DFT results

PBE+U predicts that CsZnCoF<sub>6</sub> (#74) has an a-axis lattice constant of 7.332 Å, a lattice parameter b of 7.517 Å and a unit-cell edge length c of 10.56 Å.
GGA-PBEsol predicts that PtAgCuIn (#47) has an enthalpy of formation of -0.17 eV per atom.
GGA-PBE gives CsSnClI<sub>2</sub> (#123) an a-axis lattice constant of 6.353 Å, a unit-cell edge length c of 5.560 Å, a crystal density of 4.003 g/cc, a mean NN distance of 3.227 Å, a minimum first-shell distance around I of 3.176 Å and a maximum first-shell bond length around iodine of 3.176 Å.
GGA-PBEsol gives half-Heusler TiPtGe (ε<sub>biax</sub> = +1% in the (111) plane) an a-axis lattice constant of 5.944 Å, a crystal density of 9.982 g/cc, a mean NN distance of 2.558 Å, a minimum first-shell distance around Pt of 2.557 Å, a maximum first-shell bond length around platinum of 2.580 Å and a strain perpendicular to the (111) plane of -0.764 %. Experimentally, unstrained TiPtGe (F-43m) has a = 5.935 Å (powder, diffraction).
LDA gives a two-dimensional structure of SbVSe<sub>4</sub> (uniaxial strain of +1.6% in the sheet plane, transverse to the shortest primitive vector) a net magnetization of 0.00 μB per atom.
GGA-PBE predicts that ZrWFe2Si2 (Pm) has a largest local magnetic moment (spin contribution) of 1.560 Bohr magnetons.
GGA-PBE gives YScB<sub>2</sub>O<sub>6</sub> (#148) (ε<sub>biax</sub> = +1% in the (0001) plane) an a-axis lattice constant of 4.942 Å, a unit-cell edge length c of 15.89 Å, a crystal density of 3.728 g/cc, a mean NN distance of 1.558 Å, a minimum first-shell distance around Sc of 2.143 Å and a maximum first-shell bond length around scandium of 2.143 Å.
GGA-PBEsol gives HfGeSi<sub>2</sub>O<sub>8</sub> (#47) a volume of 9.5 Å³ per atom.
GGA-PBE gives rhombohedral BaTiO3 (R3m) a volume of 13.5 Å³ per atom. As measured, it has a volume of 12.85 Å³/atom (diffraction).
GGA-PBEsol gives MgCdHgS<sub>3</sub> (#156) (remark: without LO-TO splitting) a highest optical phonon frequency at Γ of 345 cm-1.
GGA-PBEsol gives aluminum arsenate (AlAsO<sub>4</sub>) (#82) a volume of 16.5 Å³ per atom. As measured, AlAsO4 (P3121) has a volume of 13.68 Å³/atom (diffraction).
GGA-PBE gives Y2ScAlO6 (P-6m2) (-0.5% biaxial strain in the (0001) plane) a volume of 12.8 Å³ per atom.
GGA-PBEsol gives KCuO (#139) a volume of 19.4 Å³ per atom. Experiment gives KCuO (I4/mmm) a volume of 19.82 Å³/atom (diffraction).
GGA-PBE gives a two-dimensional structure of HfZrS<sub>2</sub>Se<sub>2</sub> (ε<sub>biax</sub> = -1% in plane) an elastic strain energy of 2.245 meV/atom and a mean in-plane stress (σ<sub>xx</sub> + σ<sub>yy</sub>)/2 (negative in compression) of -0.896 N/m.
LDA gives Na<sub>2</sub>CdSe<sub>2</sub> (#72) (at the lattice parameters of Na<sub>2</sub>ZnSe<sub>2</sub>) a hole effective mass (harmonic mean over directions) of 0.385 mₑ.
GGA-PBEsol gives Ga<sub>5</sub>Al<sub>3</sub>P<sub>4</sub>As<sub>4</sub> (#160) (ε<sub>biax</sub> = -1% in the (10-10) plane) (remark: doubtful) a conduction-band effective mass of 0.12 mₑ.
LDA predicts that Cu<sub>2</sub>InGaO<sub>4</sub> (#10) (under uniaxial strain of -1% in the [100] direction) has a conduction-band effective mass of 0.49 mₑ.
r²SCAN gives Ge2CdZnO4 (Cm) a calculated smallest valence-to-conduction band gap at the same k-point of 1.659 eV.
SCAN gives TiTaO<sub>4</sub> (#113) (ε<sub>biax</sub> = -1.5% in the (001) plane) a net magnetization of 0.17 μB per atom.
WC gives TiMoN<sub>2</sub> (#187) (at the lattice parameters of HfMoN<sub>2</sub>) a lowest optical phonon frequency at Γ (imaginary shown as negative) of 112.2 cm-1.
GGA-PBE gives a two-dimensional structure of GeSb<sub>2</sub>Se<sub>4</sub> (remark: doubtful) an ionisation energy of 4.83 eV.
LDA predicts that TaMoS<sub>4</sub> (#8) (ε<sub>biax</sub> = -1.5% in the (100) plane) has a DOS within ~0.2 eV of E<sub>F</sub> of 0.460 states/eV per atom, an elastic strain energy of 7.083 meV/atom and a half-trace of the in-plane stress tensor (compression negative) of -4.458 GPa.
GGA-PBE gives hexagonal MnNiGe (#194) a net magnetization of 0.99 μB per atom.
MACE-MPA-0 (machine-learned potential) gives Ge2ZrTiO6 (I4mm) a volume of 14.2 Å³ per atom.